Computed values

compound & symmetry & system & experiment & method & result \\
\hline
Ni3Al2Te2 & R-3m & - & - & PBEsol & G-modulus 31 GPa; Young's modulus of elasticity 78 GPa \\
NiSc8In22TcS48 & R3 & - & - & r²SCAN & heat of formation -1.06 eV atom⁻¹ \\
V3B4 & Immm & - & volume = 8.62 Å³/atom (295 K, diffraction) & r²SCAN & cell volume per atom 8.4 Å³/atom \\
Ti4GeSi3 & P21/m & - & - & r²SCAN & cell volume per atom 15.0 Å³/atom \\
CaY15In15SiO48 & P1 & - & - & HSE06 & heat of formation -2.63 eV atom⁻¹ \\
Li3Ga4SbTe6 & R3 & - & - & r²SCAN & bulk modulus 34 GPa \\
VMo7PdAu3 & C2/m & - & - & r²SCAN & cell volume per atom 15.8 Å³/atom \\
RhBi2 & P31m & - & - & r²SCAN & heat of formation -0.16 eV atom⁻¹ \\
Nb3N5 & Cmcm & - & - & r²SCAN & calculated minimum direct band gap 1.38 eV \\
Zr4NbGe3 & I4/mcm & (210) surface & - & r²SCAN & E_vac − EF 3.92 eV \\
Mg3Al4As6S8Cl2 & P-3m1 & - & - & r²SCAN+rVV10 & net magnetic moment μ 0.00 μB/atom \\
Zr6RuO & P-1 & (1-11) face & - & r²SCAN & surface formation energy 1.76 J/m² \\